Calculated properties

We ran HSE06 on rhombohedral VAlO3 (vanadium aluminum oxide) [R-3, #148] and found that its maximum site-projected spin moment is 1.857 Bohr magnetons.

We ran r²SCAN on RbCoS2O8 [C2/m] and found that its maximum site-projected spin moment is 3.100 Bohr magnetons.

We ran PBE+U on Na3FeP2O8 [C2/c] and found that its maximum site-projected spin moment is 4.360 Bohr magnetons.

When tetragonal Mn2MoO6 (manganese molybdenum oxide) [P42/mnm, #136] is calculated with r²SCAN, the maximum site-projected spin moment is 3.720 Bohr magnetons.

When orthorhombic CsFeS2 (cesium iron sulfide) [Immm, #71] is calculated with r²SCAN, the maximum site-projected spin moment is 3.291 Bohr magnetons.

We ran PBE on rhombohedral MnAl2TiO6 (manganese aluminum titanium oxide) [R3, #146] (on the lattice of MnNi2TiO6) and found that its maximum site-projected spin moment is 4.690 Bohr magnetons.

We ran PBEsol+U on tetragonal ZnCr2O4 (zinc chromite) [I41/amd, #141] and found that its maximum site-projected spin moment is 2.772 Bohr magnetons.

We ran r²SCAN on rhombohedral LaBi2FeO6 (lanthanum bismuth iron oxide) [R3, #146] (at 20 GPa) and found that its maximum site-projected spin moment is 4.044 Bohr magnetons.

We ran LDA on a two-dimensional crystal of MnBr2 (manganese bromide) (on the lattice of FeBr2) and found that its maximum site-projected spin moment is 4.387 Bohr magnetons.

We ran PBE+U+D3(BJ) on β-Cu2P2O7 [C2/m] (-1% biaxial strain in the (100) plane) (remark: not the ground state) and found that its maximum site-projected spin moment is 0.762 Bohr magnetons.

When cubic AgTl2CrF6 (silver thallium chromium fluoride) [Fm-3m, #225] is calculated with r²SCAN, the maximum site-projected spin moment is 2.880 Bohr magnetons.

Experiment gives unstrained H2MnO2 (P-3m1) an ordered moment of 4.95 μB (powder, for Mn, low-temperature magnetic structure determination). We ran rev-vdW-DF2 on H2MnO2 [C2/m] (-1% uniaxial strain along [100]) and found that its maximum site-projected spin moment is 4.466 Bohr magnetons, its strain energy is 0.312 meV atom⁻¹ and its applied uniaxial stress (σ > 0 for tension) is -0.878 GPa.